crystal  space group  system  theory  remark  result  lab value
O3Rb2Sn2  R-3m, rhombohedral  substitutional barium impurity at the rubidium site (site 1 of 2), substitution level 1/8  rSCAN  doubtful  M_tot per cell 0.155 μ_B; largest local magnetic moment (spin contribution) 0.004 μ_B  -
AlCu2InO4  C2/m, monoclinic  -  SevenNet-l3i5 (machine-learned potential)  -  bulk modulus 148 GPa  -
MnP-type platinum silicide  -  (010) facet, 3.6 Å slab  optB88-vdW  doubtful  density of states within about 0.4 eV of the Fermi energy 0.519 states/eV per atom  -
As3Ga5P2  Cm, monoclinic  (010) facet, 5.9 Å slab  HSE06@PBE  -  computed energy band gap 0.8 eV  bulk GaAs0.6P0.4 (alloy, F-43m): band gap 1.91 eV (300 K)
Al2Ga3InSb6  P31m, trigonal  (10-10) facet, 13.1 Å slab  PW91  doubtful: it includes the strain energy of another functional's geometry  surface energy σ 0.5 J/m²  -
PbPt  P63/mmc, hexagonal  (10-10) facet, 11.2 Å slab  PBE  doubtful: it includes the strain energy of another functional's geometry  surface energy σ 0.6 J/m²  -
Sn3SeTe2  P-3m1  (10-10) surface, 7.6 Å film  PBEsol  -  surface energy σ 0.4 J/m²  -
Sn3PbSeS3  P4/mmm  -  r2SCAN  doubtful: it includes the strain energy of another functional's geometry  mixing enthalpy with respect to Pm-3m Pb4SeS3 and Pm-3m Sn4SeS3 7.718 meV per atom  -
C4GeSi4Sn  P3m1, trigonal  neutral missing silicon atom (site 1 of 4), 30 atoms/cell  GFN1-xTB (tight binding)  -  density of states within about 0.4 eV of the Fermi energy 0.074 states/eV per atom  -
MnSeO3  Pnma  (100) surface, 9.0 Å film  PBEsol  not the ground state  net magnetic moment μ 1.0 μB per atom  -
tetragonal zirconium oxysulfide  -  -  PBEsol0  -  computed energy band gap 2.3 eV  -
HfO2  -  (100) film, about 8 Å thick, with S for the outermost O  optB88-vdW  -  ionisation energy 6.8 eV  -
Ag4Sb2Sr  R-3m, rhombohedral  (10-10) facet, 5.4 Å slab  PBEsol  -  E_vac − EF 4.1 eV  -
Gd2O3 (gadolinium oxide)  R-3c, rhombohedral  (0001) facet, 5.0 Å slab  PET-OMat-S (machine-learned potential)  -  surface energy σ 1.1 J/m²  -
Cs2I6PbSn  Pmn21, orthorhombic  -  PBE  -  mixing enthalpy with respect to Pnma CsPbI3 and Pnma CsSnI3 0.097 meV per atom  -
tetragonal scheelite bismuth vanadate  I41/a, tetragonal  -  PBE  -  ⟨dNN⟩ 1.859 angstrom; cell parameter a 5.171 angstrom; cell parameter along the c axis 11.77 angstrom; mean interatomic distance between bismuth and its 8 nearest neighbouring atoms 2.479 angstrom  a = 5.147, c = 11.722 Å (tetragonal scheelite type)
NaPPdSe4  Fmmm, orthorhombic  -  PBEsol  -  cell parameter a 10.55 angstrom; lattice parameter b 10.55 angstrom; cell parameter along the c axis 12.99 angstrom  -
Ni2Si  Fm-3m  (110) surface, 9.4 Å film  r2SCAN  -  density of states within about 0.2 eV of the Fermi energy 0.490 states/eV per atom  -
C (carbon)  Fd-3m, cubic  (111) facet, H-terminated 16.5 Å slab  PBE  -  conduction band minimum below the vacuum level 0.8 eV  -
CdZnTe2  P3m1  (11-20) surface, 9.0 Å film  PBE+D3(BJ)  -  conduction band minimum below the vacuum level 3.7 eV  -
AlHf4N12VZr6  C2, monoclinic  -  r2SCAN  doubtful: it includes the strain energy of another functional's geometry  mixing enthalpy with respect to C2 Hf2Zr3VN6 and C2 Hf2Zr3AlN6 -12.83 meV per atom  -
Al5GaN4P2  P31m, trigonal  -  PET-OMat-S (machine-learned potential)  -  average volume per atom 14 Å³ per atom  -
CdGeI6  P312, trigonal  2D form, 3-layer-thick film  r²SCAN+D3(BJ)  -  conduction band minimum below the vacuum level 6.1 eV  -
FeSi-type GeRu  -  (001) facet, 9.7 Å slab  PET-OMat-S (machine-learned potential)  -  surface energy σ 1.6 J/m²  -
Zn2CdSb2P4  P-42m  -  r2SCAN  -  bulk modulus 58 GPa  -
Al2PAs  R3m  Ge substituting for As, 1 in 7  r2SCAN  -  computed max. energy gap near EF 1.399 eV; computed energy separation between the highest filled and lowest empty states 0.000 eV  -
Al3Th  P63/mmc, hexagonal  neutral interstitial carbon atom, 24-atom host supercell, Th-rich regime  r2SCAN  -  formation energy 0.8 eV  -
Ir2PtPd2Ni3Si4  Pm  -  PBE  -  mean Pt NN distance 2.470 angstrom; mean Ir NN distance 2.392 angstrom  -
wurtzite aluminum arsenide  P63mc, hexagonal  (10-10) facet, 13.9 Å slab  PBEsol  -  ionisation energy 5.4 eV  AlAs (F-43m): ionisation energy 6 eV
Sb4SeTe5  P1  neutral Te vacancy (site 4 of 5), 30-atom cell, from the pure elements  r²SCAN+D4  doubtful: it includes the strain energy of another functional's geometry  formation energy 1.3 eV  -
NbS4Sb  P2/m, monoclinic  2D form, 3-layer-thick film  r²SCAN+D3(BJ)-ATM+SOC  -  E_vac − EF 5.7 eV  -
Ga2SSe  P3m1, trigonal  neutral sulfur-on-selenium antisite (site 1 of 2), 32 atoms/cell  PBE+D3(BJ)  -  average nearest-neighbor outward relaxation at the defect site -0.030 angstrom; largest displacement of a host atom 0.030 angstrom  -